Computed values

| Compound | Symmetry | experiment | Method | Volume [Å³/atom] |
|---|---|---|---|---|
| Ba3CeTe7 | Imm2 | - | r²SCAN+rVV10 | 37.8 |
| Ca₂MoRu₃B₄ | P2/m, monoclinic | - | DFT (r2SCAN) | 13.7 |
| Mg2Ni3O8 | P2/m | - | r²SCAN+U | 10.2 |
| NaCaPt₂Cd | Pmmn, orthorhombic | - | DFT (r2SCAN) | 21.7 |
| Sc₆CdZnN₂ | Fm-3m, cubic | - | DFT (r2SCAN) | 17.3 |
| CsAuThTe₃ | Cmcm, orthorhombic | - | r²SCAN+rVV10 | 36.2 |
| anhydrous calcium sulfate | I-42m, tetragonal | CaSO4 (Cmcm): volume 12.71 Å³/atom (diffraction) | DFT (r2SCAN) | 12.5 |
| LuZrCl₇ | P-1, triclinic | - | DFT (PBE) | 40.9 |
| CsBeAuS₂ | Cccm, orthorhombic | - | HSEsol | 23.5 |
| chalcopyrite zinc germanium diarsenide | I-42d, tetragonal | volume 22.40 Å³/atom (diffraction) | rev-vdW-DF2 | 23.0 |
| ReTe₂Cl₁₂ | P-1, triclinic | ReTe2Cl12 (R-3): volume 28.20 Å³/atom (diffraction) | r²SCAN+rVV10 | 26.9 |
| Li₅CrMn₃P₄ | Cm, monoclinic | - | DFT (r2SCAN) | 15.2 |
| Gd₂IrIn₈ | P4/mmm, tetragonal | - | DFT (r2SCAN) | 23.7 |
| LiCrBO₄ | I-4, tetragonal | - | DFT (PBE) | 10.6 |
| cubic thorium(IV) oxide | - | volume 14.57 Å³/atom (diffraction) | hybrid DFT (HSE06) | 14.5 |
| Li₄Cu₂Ga₁₃ | R3m, rhombohedral | - | DFT (r2SCAN) | 18.4 |